{"compound": "C10H4F2O2S", "space_group": "Pnma", "method": "HSE06+D3", "CBM effective mass [m_0]": 2.61}
{"compound": "tetragonal Sn₇Ir₂Ca", "space_group": "I4/mmm, tetragonal", "method": "GGA-PBEsol", "B0 [GPa]": 83}
{"compound": "orthorhombic In₄AuAg", "space_group": "Pmma, orthorhombic", "method": "r²SCAN", "theoretical energy band gap [eV]": 0.0}
{"compound": "tetragonal Cu₃Ni₄", "space_group": "I4/mmm, tetragonal", "system": "under biaxial strain of +0.75% in the (001) plane", "method": "MACE-MPA-0 (machine-learned potential)", "strain energy per atom [meV per atom]": 0.740, "average in-plane stress (tensile positive) [GPa]": 1.351}
{"compound": "orthorhombic Sn₂Ge₅Si", "space_group": "Pmm2, orthorhombic", "method": "OFR2", "V/N [Å^3/atom]": 25}
{"compound": "tetragonal ZrHf₄N₄", "space_group": "I4/m, tetragonal", "system": "under biaxial strain of -0.5% in the (001) plane", "method": "r²SCAN", "unit cell dimension a [angstrom]": 7.165, "c-axis length [angstrom]": 4.525, "density [g/cm3]": 12.31, "nearest-neighbor distance averaged over all atoms [angstrom]": 2.208, "distance from hafnium to the closest atom in its first coordination shell [angstrom]": 2.195, "distance from hafnium to the furthest atom in its first coordination sphere [angstrom]": 2.263}
{"compound": "C13H6F3I2N", "space_group": "P212121", "system": "at 4 GPa", "measured": "C13H6F3I2N (P212121): a = 4.229, b = 14.112, c = 23.312 Å (120 K, diffraction, on the paper's own axes)", "method": "HSE06+D3", "unit cell dimension a [angstrom]": 3.792, "cell length b [angstrom]": 13.42, "c-axis length [angstrom]": 22.32, "density [g/cm3]": 2.848, "nearest-neighbor distance averaged over all atoms [angstrom]": 1.280, "distance from iodine to the closest atom in its first coordination shell [angstrom]": 2.048}
{"compound": "Ba2SrI6", "space_group": "P-62m", "system": "-1.6% uniaxial strain along [11-20]", "method": "vdW-DF-cx", "V/N [Å^3/atom]": 39}